W4S3Se5 [P3m1], -1% biaxial strain in the (0001) plane / revTPSS (remark: doubtful) / CBM effective mass 0.50 mₑ
BiFeO₃ [R3m], at 2.5 GPa / PBEsol / a-axis length 5.380 Å / cell length c 6.775 Å / ρ 9.176 g cm⁻³ / nearest-neighbor distance averaged over all atoms 1.977 Å / average Fe-site bond length (6 nearest neighbors) 1.924 Å; vs observed: BiFeO3 (rhombohedral R3c) at ambient pressure: density = 8.33 g/cm³ (powder, X-ray density, XRD Rietveld)
In5B3N8 [Cmm2] / PBEsol / CBM effective mass 0.11 mₑ
ordered Sn₀.₂₅Ge₀.₂₅Si₀.₅O₂ [C2], -1.5% isotropic strain within the (001) plane / r2SCAN / volume per atom 14.7 Å³ per atom
In₆ClBr₅ [C2/m] / r2SCAN / E_f -0.82 eV per atom
ordered RbO₃I₀.₅Br₀.₅ [Cm], fixed Cs₂O₆IBr cell / PBEsol (remark: without LO-TO splitting) / highest phonon wavenumber at q = 0 (without LO–TO splitting) 782 1/cm
ordered Sn₀.₅Si₀.₅Se₂ [C2] / PBEsol / harmonic mean of the directional hole effective masses 0.933 mₑ
AgBiAsI [R3m] / MACE-MPA-0+D3(BJ) (machine-learned potential) (remark: without LO-TO splitting) / highest phonon wavenumber at q = 0 (without LO–TO splitting) 150 1/cm
NaMo6Se8 [R-3], +1.2% biaxial strain in the (0001) plane / PBEsol / volume per atom 20.6 Å³ per atom; vs observed: unstrained NaMo6Se8 (R-3): volume = 20.66 Å³/atom (300 K, diffraction)
ReO3-type WO₃, +0.5% isotropic strain within the (001) plane / GW (G0W0 from PBE) / calculated bandgap energy 1.01 eV; vs observed: unstrained WO3 (P21/c): band gap = 2.75 eV (crystalline)
ScIn₂GaO₆ [P6̄m2], at 6 GPa / HSEsol / calculated bandgap energy 3.39 eV
Cs₂AgInCl₆ double perovskite [Fm3̄m] / PET-OMAD-S (machine-learned potential) / volume per atom 28.0 Å³ per atom; vs observed: volume = 28.68 Å³/atom (213 K, diffraction)
ordered Mg₀.₂Cd₀.₈Se₀.₄Te₀.₆ [I4̄m2] / PET-MAD-S 1.6 (machine-learned potential) / polycrystalline shear modulus in the Voigt-Reuss-Hill approximation 13.77 GPa / VRH-averaged elastic modulus E 37.17 GPa / single-crystal elastic constant C11 63.01 GPa / single-crystal elastic constant C12 25.07 GPa / single-crystal elastic constant C13 36.16 GPa / single-crystal elastic constant C33 49.79 GPa
InAlGa₂N₃P [Pm], -2% isotropic strain within the (001) plane / RPBE / strain energy 9.421 meV per atom / average of the two in-plane principal stresses (tension taken as positive) -5.045 GPa
Cs2AgBiBr6 [Fm-3m] / PET-MAD-S 1.6 (machine-learned potential) / volume per atom 36.4 Å³ per atom
HfZr2O6 [I4/mmm] / PBEsol / a-axis length 3.572 Å / cell length c 15.15 Å / ρ 7.849 g cm⁻³ / nearest-neighbor distance averaged over all atoms 2.184 Å / min. Zr–1NN distance 2.190 Å / longest Zr bond length in the first coordination shell 2.192 Å
LuAlO3 [Imma] / AM05 (remark: doubtful: it includes the strain energy of another functional's geometry) / E_f -3.31 eV per atom
CuSiO3 [Pmn21], at 2 GPa / r2SCAN / calculated bandgap energy 0.00 eV; vs observed: CuSiO3 (dehydrated dioptase, R-3) at ambient pressure: band gap = 3.52 eV (powder, 300 K, UV-VIS reflectance)
WTiS₃Se [P3m1], at 1.5 GPa / r2SCAN+rVV10 / calculated bandgap energy 0.00 eV
PtSiCSn [R3m] / PBE (remark: doubtful: it includes the strain energy of another functional's geometry) / E_f 0.07 eV per atom
ZnO, [11̄00] axis strained uniaxially by -2% / r2SCAN+D3(BJ)-ATM / volume per atom 11.7 Å³ per atom; vs observed: unstrained ZnO (P63mc): volume = 11.90 Å³/atom (293 K, diffraction)
ScInSi₂O₇ [C2], at 6 GPa / PBEsol / a-axis length 6.516 Å / lattice constant b 8.435 Å / cell length c 4.674 Å / ρ 4.338 g cm⁻³ / nearest-neighbor distance averaged over all atoms 1.713 Å / min. Sc–1NN distance 2.053 Å
ordered W₀.₇₅Mo₀.₂₅Se₁.₅Te₀.₅ [Pmm2] / PBE+D3(BJ) / E_f -0.45 eV per atom
Pb3SSeTe [P3m1] / PBEsol / volume per atom 29.0 Å³ per atom